First-principles data

(011) monoclinic Li2ZrSnS4 surface [No. 13] / r2SCAN+D3 / surface energy 0.47 J/m²
tetragonal KTeOF5 [No. 129] / DFT-r2SCAN / net moment 0.00 μB per atom
Cu4Ga3OsTe8 [P-4] / DFT-r2SCAN / largest atomic moment 0.39 μB / magnetisation 0.00 T / size of the spin polarisation at Fermi level 0.00 % / lead of parallel spins over the best other order -6 meV per magnetic atom
monoclinic BiW2Se3SBr2Cl [No. 5] / HSEsol / volume 26.2 Å³ per atom
NaBaSb [P-62m] / DFT-HSE06 / calculated band gap 1.37 eV
triclinic MoZn4In7Sn4Sb15Cl [No. 1] / r2SCAN+rVV10 / calculated band gap 0.40 eV
(40-41) rhombohedral Zr8O3N9 surface [No. 148] / DFT-r2SCAN / ionization potential 5.16 eV
monoclinic BiPdO2 [No. 11] / DFT-r2SCAN / bulk modulus 58 GPa
monoclinic LiBeSnPN4 [No. 7] / DFT-r2SCAN / bulk modulus 164 GPa
(010) orthorhombic RbK2SeF surface [No. 33] / DFT-r2SCAN (remark: perhaps lowered by a distortion) / surface energy 0.25 J/m²
monoclinic Cs5Nb12O32 [No. 8] / DFT-r2SCAN / density 4.62 g/cm³ / energy above competing phases 30 meV/atom / cohesive energy 6.32 eV/atom / states at Fermi level 0.10 per eV per atom
(211) cubic Pt2GaGe3 surface [No. 224] / DFT-r2SCAN / work function 4.65 eV
trigonal Na3Ge5TaO14 [No. 150] / DFT-r2SCAN / energy of formation -2.06 eV per atom
(10-14) rhombohedral SrHfP2 surface [No. 166] / DFT-r2SCAN / work function 3.74 eV
Ag3HgRu4O12 [C2/m] / DFT-r2SCAN / bulk modulus 109 GPa
Be2SiO4 [I-42d] / DD-r2SCANH / calculated band gap 10.21 eV [measured: Be2SiO4 (R-3): band gap = 8.5 eV (single crystal, 300 K, estimate from VUV reflection and luminescence excitation spectra)]